MVS run on Nb2Sn3S2Se8 (P3m1) finished: near-Fermi-level density of states (DOS, window half-width ≈ 0.4 eV) = 0.290 states/eV per atom
HISS run on YRuPO (P4/nmm) finished: near-Fermi-level density of states (DOS, window half-width ≈ 0.2 eV) = 0.194 states/eV per atom
HSE run on ordered PbS0.5Te0.5 (R-3m), R-3m ordering, 38% unlike pairs finished: crystal density = 7.871 g/cc, average nearest-neighbor distance = 3.079 Å, lattice constant a = 4.407 Å, c-axis lattice parameter = 86.42 Å
r2SCANh run on B4P3As (P3m1), applied [11-20]–[1-100] shear of +1.2% finished: calculated direct gap Eg,dir = 3.118 eV
DFT-LDA run on Se2S (P21) finished: electron band mass = 0.42 m_0
vdW-DF3-opt1 run on C22H24S2 (P-1) finished: calculated direct gap Eg,dir = 2.746 eV
r²SCAN run on Mg5HgS4Te2 (P3m1) finished: average volume per atom = 26.6 Å³ per atom
PET-OMat-S (machine-learned potential) run on ZnBr3 (C2), lattice fixed to that of CdBr3 (remark: doubtful: it relaxed to a cell whose proportions differ from the given one's by over 8%) finished: polycrystalline shear modulus in the Voigt-Reuss-Hill approximation = 2.35 GPa, polycrystalline Young's modulus (Hill) = 5.10 GPa, isotropic Poisson ratio (VRH) = 0.084, polycrystalline longitudinal sound velocity = 1.333 km s⁻¹, vt (polycrystal) = 0.898 km s⁻¹, Debye temperature from elastic constants = 83.05 K
GGA-PBEsol run on Zn2LuSbO6 (C2/m) (remark: doubtful) finished: hole effective mass (harmonic mean over directions) = 1.143 m_0
PBEsol+D3(BJ) run on CsRbHgTe (P-43m) (remark: doubtful: it includes the strain energy of another functional's geometry) finished: heat of formation = -0.70 eV atom⁻¹
r²SCAN run on Pd6CoPtNi4 (Amm2) finished: average volume per atom = 13.4 Å³ per atom
rSCAN run on Hg2Zn2STe3 (R3m) (remark: doubtful: it includes the strain energy of another functional's geometry) finished: heat of formation = -0.34 eV atom⁻¹
HISS+SOC run on ZrMo2Se4Te2 (Cm), -1.5% biaxial strain in the (010) plane finished: calculated electronic band gap = 0.44 eV
EAM (force field) run on Ni4Ag5Cu (P4/mmm) finished: lowest optical-branch frequency at the BZ center (negative for an imaginary mode) = 42.21 cm⁻¹
HSE run on BaAs2O6 (C2/c) finished: shortest O–X distance (X in the first shell) = 1.651 Å, d_max from O to its first coordination shell = 1.883 Å
r²SCAN run on MgSn (Pm-3m) finished: heat of formation = -0.03 eV atom⁻¹
WC run on manganese aluminum (MnAl) (P4/mmm), moments aligned ↑↑↓ finished: calculated electronic band gap = 0.00 eV
OFR2 run on ZrPt5Ag2 (I4/mmm) finished: near-Fermi-level density of states (DOS, window half-width ≈ 0.2 eV) = 0.613 states/eV per atom
HSE run on PtAuO2 (P2/m), -3% uniaxial strain along [001], other dimensions held finished: near-Fermi-level density of states (DOS, window half-width ≈ 0.2 eV) = 0.076 states/eV per atom
r²SCAN run on BI3 (P63/m), at 8 GPa finished: electron band mass = 0.67 m_0
r²SCAN run on Ba3ZnSe4 (R-3c), uniaxial [0001] strain of +1.6% finished: 50th-percentile optical transition energy = 5.901 eV, strain energy = 1.324 meV per atom, uniaxial stress (tension positive) = 0.849 GPa
GGA-PBEsol run on Ba2PtNiSb2 (P-6m2) (remark: without LO-TO splitting) finished: maximum zone-center phonon frequency (no LO-TO splitting) = 202 cm⁻¹
r2SCAN+D3(BJ)-ATM run on C4H8N2O2Se (P-1), biaxial ε∥ = +1%, (010) plane finished: hole effective mass (harmonic mean over directions) = 4.085 m_0
HSE run on orthorhombic perovskite yttrium scandate finished: calculated direct gap Eg,dir = 6.308 eV, 50th-percentile optical transition energy = 10.26 eV
GGA-PBEsol run on ordered Mo0.5W0.5Al3 (C2/m) (remark: doubtful) finished: magnetic moment per atom = 0.01 μB per atom
MACE-MPA-0 (machine-learned potential) run on TaIr8 (I4/mmm) finished: lowest optical-branch frequency at the BZ center (negative for an imaginary mode) = 97.18 cm⁻¹
r²SCAN run on CaPb2Zr3O9 (Cmmm), at 4.5 GPa finished: hole effective mass (harmonic mean over directions) = 1.662 m_0
SCAN+rVV10 run on wurtzite gallium phosphide (P6_3mc), under 2 GPa finished: calculated electronic band gap = 1.69 eV; vs measured: GaP (P63mc): band gap 2.19 eV (nanostructure, film, 10 K, photoluminescence excitation)
r²SCAN run on KHSe (P2_1/m), lattice fixed to that of RbHSe finished: Debye temperature from elastic constants = 150.4 K
GGA-PBEsol run on CoNiCu (P3m1), under 8 GPa finished: magnetic moment per atom = 0.68 μB per atom
GGA-PBEsol run on KLaTi2O6 (Amm2) finished: crystal density = 5.208 g/cc, average nearest-neighbor distance = 2.087 Å, lattice constant a = 7.805 Å, lattice constant b = 5.496 Å, c-axis lattice parameter = 5.496 Å, mean distance between the titanium site and the 6 closest atoms = 1.954 Å
MACE-MPA-0 (machine-learned potential) run on TaWMo4CuIr (Pmm2), +1% biaxial strain in the (010) plane finished: strain energy = 4.644 meV per atom, avg. in-plane stress (+ = tension) = 4.703 GPa